Simulation summary

crystal, symmetry, system, functional, remark, result, experiment
RuBC, Amm2, -, hybrid DFT (HSE06), -, ΘD (elastic) 750.8 K, -
manganese(II) fluorosulfate (MnS2O6F2), P-3, "two-dimensional (2D) nanosheet, 1-layer-thick film", HISS, -, hole effective mass mh* harmonically averaged over directions 2.556 m₀; highest spin moment of any atom 4.500 Bohr magnetons, -
Na3PuO4, Fmmm, "Ce substituting for Pu, sublattice concentration 1/4", PBEsol+SOC, "doubtful: the moment doesn't fit the electron count, so bands are partly filled on this k-mesh", total spin magnetic moment of the cell 6.793 Bohr magnetons; highest spin moment of any atom 2.595 Bohr magnetons; highest atom-resolved orbital moment mL in absolute value 1.848 Bohr magnetons, -
LaCr4Al8, C2/m, "Pb substituting for Al (14-fold site), sublattice concentration 1/16", DFT (r2SCAN), -, density of electronic states g(E) within roughly 0.4 eV on either side of the Fermi level 0.552 states/eV per atom; near-EF spin polarization -11.20 %; total spin magnetic moment of the cell 9.609 Bohr magnetons; highest spin moment of any atom 1.489 Bohr magnetons, -
MnFe5Co2, Cmm2, "(010) surface, 5.9 Å film", MACE-MPA-0 (machine-learned potential), -, surface energy per unit area 2.38 J m⁻², -
Hf3ZnGa3, C2/m, -, DFT (PBEsol), -, density of electronic states g(E) within roughly 0.4 eV on either side of the Fermi level 0.494 states/eV per atom, -
Ti2NbAl3, P-3m1, -, DFT (PBEsol), -, volume per atom 16.1 Å³/atom, -
TiNb2Ru3, P4/mmm, "(110) face, 8.6 Å thin film", r2SCAN+SOC, -, density of electronic states g(E) within roughly 0.2 eV on either side of the Fermi level 0.741 states/eV per atom, -
Ru2FeAl, R-3m, "Ir substituting for Ru, sublattice concentration 1/16", DFT (PBEsol), -, cell length a 4.175 Å; c lattice constant 10.23 Å; average distance from the impurity site to the 8 nearest atoms 2.571 Å; ΔV/V (per-atom volumes) 0.222 %, -
Mg2Ni3O8, C2/m, "S substituting for O (next to 1 Mg and 2 Ni), sublattice concentration 1/16", r2SCAN+rVV10, -, total spin magnetic moment of the cell 2 Bohr magnetons; highest spin moment of any atom 0.807 Bohr magnetons, -
hexagonal zinc monoselenide, -, "Mn substituting for Zn, sublattice concentration 1/18", DFT (r2SCAN), -, cell length a 4.008 Å; c lattice constant 6.584 Å; average distance from the impurity site to the 4 nearest atoms 2.519 Å; ΔV/V (per-atom volumes) 0.628 %, -
Sr2InGa3O8, R-3m, -, r2SCAN+D3(BJ)-ATM, -, ⟨ε∞⟩ 3.825; n∞ (orientational average) 1.956, -
Rb2PbZnF6, Fm-3m, "Cl substituting for F, sublattice concentration 1/24", DFT (PBEsol), -, substitution energy 2.08 eV, -
Hf4ZrC5, I4/mmm, -, hybrid DFT (HSE06), -, density of electronic states g(E) within roughly 0.4 eV on either side of the Fermi level 0.093 states/eV per atom, -
Zr4VCN4, Cm, "Hf substituting for Zr (site 4 of 4), sublattice concentration 1/12", OFR2, doubtful: it includes the strain energy of another functional's geometry, substitution energy -0.03 eV, -
Ta2RuFe3, P63/mmc, "neutral Fe vacancy, 36 atoms per supercell", DFT (r2SCAN), -, average outward movement of the atoms coordinating the defect site -0.039 Å; maximum host-atom displacement Δr_max 0.178 Å, -
Zr4Pd3PtSnGeSi2, Cm, -, hybrid DFT (HSE06), -, calculated VBM–CBM gap 0.81 eV, -
Ca2MnBiO6, C2/m, -, DFT (r2SCAN), -, E_f -2.26 eV/atom, -
Cd2Hg2ZnSe2S3, Cm, -, MACE-MPA-0 (machine-learned potential), -, bulk modulus 47 GPa, -
Cd2HgTe3, Cmc21, "(010) face, 11.9 Å thin film", rev-vdW-DF2, -, E_vac − E_CBM 4.30 eV, -
Nb3In, P4/mmm, "(110) face, 12.0 Å thin film", optB86b-vdW, -, density of electronic states g(E) within roughly 0.2 eV on either side of the Fermi level 0.899 states/eV per atom, -
dilanthanum trisulfide (La2S3), C2/m, "neutral S vacancy (site 2 of 2), 30 atoms per supercell", DFT (PBEsol), "doubtful: the moment doesn't fit the electron count, so bands are partly filled on this k-mesh", total spin magnetic moment of the cell 1.222 Bohr magnetons; highest spin moment of any atom 0.076 Bohr magnetons, -
HfTaSnSe6, P3m1, -, r2SCAN+D3(BJ), -, cell length a 3.690 Å; c lattice constant 18.66 Å, -
Pt3Pd13, Amm2, "neutral Pd vacancy (site 4 of 7), palladium-rich, 32 atoms/cell", MACE-MPA-0 (machine-learned potential), -, formation energy E_f 1.26 eV, -
CrRh2Te4, C2/m, -, DFT (PBEsol), -, calculated VBM–CBM gap 0.00 eV, -
MnSeTe, P3m1, "two-dimensional (2D) nanosheet, 3 ML", SCAN+rVV10, -, magnetic moment 1.02 μ_B/atom, -
Sn2S2TeSe, Pmc21, -, DFT (LDA), -, volume per atom 24.6 Å³/atom, -
AlB2-type MgB2, P6/mmm, -, SevenNet-l3i5 (machine-learned potential), -, volume per atom 9.6 Å³/atom, volume 9.68 Å³/atom (diffraction)
Cr2Rh2C, -, "(10-11) film, about 9 Å thick (on the ordered crystal's own axes), with Fe for the outermost Cr", DFT (PBEsol), -, workfunction 4.88 eV, -
MgSc4In3, Pmma, -, DFT (PBEsol), -, density of electronic states g(E) within roughly 0.4 eV on either side of the Fermi level 0.831 states/eV per atom, -
KNa2NiO2, I4/mmm, "neutral K vacancy, 30-site supercell, all Δμ = 0 relative to the elemental phases", DFT (LDA), doubtful: it includes the strain energy of another functional's geometry, formation energy E_f 1.33 eV, -
Ti2Mo2CN3, P3m1, -, v2-sregTM, -, density of electronic states g(E) within roughly 0.4 eV on either side of the Fermi level 0.416 states/eV per atom; near-EF spin polarization 1.35 %; highest spin moment of any atom 0.241 Bohr magnetons, -